In the lab, CsCdBr3 (Pm-3m) shows a = 5.33 Å (diffraction). In the lab, CsCdBr3 (hexagonal, P63/mmc) shows a density of 4.77 g/cm³.
Q: What does PBEsol give for cubic caesium cadmium bromide?
A: The lattice parameter a is 5.488 angstrom, the density is 4.873 g cm⁻³ and the mean nearest-neighbor separation is 2.971 angstrom.

As measured, SnNaP (P63mc) has a = 3.882, c = 11.68 Å (298 K, powder XRD).
Q: What does PBEsol give for hexagonal SnNaP in P6$_{3}$mc?
A: The lattice parameter a is 3.868 angstrom, the c lattice constant is 11.63 angstrom, the density is 3.805 g cm⁻³ and the mean nearest-neighbor separation is 2.712 angstrom.

When unstrained Lu (P63/mmc) is measured, a = 3.505, c = 5.549 Å. When unstrained Lu (hexagonal, P63/mmc) is measured, the density is 9.84 g/cm³ (298 K).
Task: estimate the PBEsol result for hexagonal close-packed lutetium (-1% uniaxial strain along [0001]).
Answer: lattice parameter a 3.449 angstrom, c lattice constant 5.295 angstrom, density 10.65 g cm⁻³, mean nearest-neighbor separation 3.313 angstrom, minimum distance from Lu to its nearest neighbors 3.313 angstrom and longest Lu–neighbour distance in the first coordination sphere 3.449 angstrom

In the lab, CaMoO4 (I41/a) shows a = 5.226, c = 11.43 Å (scheelite, 298 K, X-ray diffraction) and a density of 4.23 g/cm³ (powellite).
Task: estimate the PBEsol result for scheelite-type calcium molybdate.
Answer: lattice parameter a 5.210 angstrom, c lattice constant 11.31 angstrom, density 4.329 g cm⁻³ and mean nearest-neighbor separation 1.887 angstrom

Task: estimate the PBEsol result for hexagonal Al$_{3}$Ag in P-6m2.
Answer: lattice parameter a 2.893 angstrom, c lattice constant 9.011 angstrom, density 4.801 g cm⁻³ and mean nearest-neighbor separation 2.795 angstrom

Q: What does PBEsol give for GaAlN2 in P3m1?
A: The lattice parameter a is 3.146 angstrom, the c lattice constant is 5.096 angstrom, the density is 4.741 g cm⁻³, the mean nearest-neighbor separation is 1.909 angstrom, the minimum distance from Ga to its nearest neighbors is 1.933 angstrom and the longest Ga–neighbour distance in the first coordination sphere is 1.960 angstrom.

In experiments on Mo3Si (Pm-3n), a = 4.893 Å (polycrystal) and the density is 8.97 g/cm³ (A15, from lattice constants, X-ray).
Task: estimate the PBEsol result for Cr3Si-type trimolybdenum silicide.
Answer: lattice parameter a 4.862 angstrom, density 9.131 g cm⁻³ and mean nearest-neighbor separation 2.503 angstrom

When unstrained AlF3 (R-3c) is measured, a = 4.925, c = 12.448 Å (diffraction). When unstrained AlF3 (trigonal, R-3c) is measured, the density is 3.1 g/cm³.
Q: What does PBEsol give for alpha-AlF3 in R-3c (+3% biaxial strain in the (0001) plane)?
A: The lattice parameter a is 5.094 angstrom, the c lattice constant is 12.40 angstrom, the density is 3.002 g cm⁻³, the mean nearest-neighbor separation is 1.810 angstrom, the minimum distance from Al to its nearest neighbors is 1.810 angstrom and the longest Al–neighbour distance in the first coordination sphere is 1.810 angstrom.

As measured, BP (cubic, F-43m) at ambient pressure has a density of 2.97 g/cm³ (theoretical density). As measured, BP (zinc blende, F-43m) at ambient pressure has a = 4.537 Å.
Task: estimate the PBEsol result for zinc blende boron phosphide in F-43m (at 10 GPa).
Answer: lattice parameter a 4.441 angstrom, density 3.168 g cm⁻³, mean nearest-neighbor separation 1.923 angstrom, minimum distance from B to its nearest neighbors 1.923 angstrom, longest B–neighbour distance in the first coordination sphere 1.923 angstrom and relative volume change -5.208 %

In experiments on Ba (Im-3m) at ambient pressure, the density is 3594 kg/m³, or 3.594 g/cm³ (293 K). In experiments on Ba (bcc, Im-3m) at ambient pressure, a = 5.015 Å.
Task: estimate the PBEsol result for bcc barium metal (at 1.5 GPa).
Answer: lattice parameter a 4.673 angstrom, density 4.468 g cm⁻³, mean nearest-neighbor separation 4.047 angstrom, minimum distance from Ba to its nearest neighbors 4.047 angstrom, longest Ba–neighbour distance in the first coordination sphere 4.047 angstrom and relative volume change -12.08 %

Experimentally, LaKTe2 (R-3m) has a = 4.666 Å (single crystal, single-crystal X-ray diffraction).
Task: estimate the PBEsol result for rhombohedral LaKTe$_{2}$ in R-3m.
Answer: lattice parameter a 4.645 angstrom, c lattice constant 24.20 angstrom, density 4.774 g cm⁻³ and mean nearest-neighbor separation 3.284 angstrom

Measurements on SnP3 (R-3m) find a = 7.366 Å (XRD) and a density of 4.1 g/cm³ (273 K).
Q: What does PBEsol give for rhombohedral tin triphosphide in R-3m?
A: The lattice parameter a is 7.389 angstrom, the c lattice constant is 10.23 angstrom, the density is 4.357 g cm⁻³ and the mean nearest-neighbor separation is 2.341 angstrom.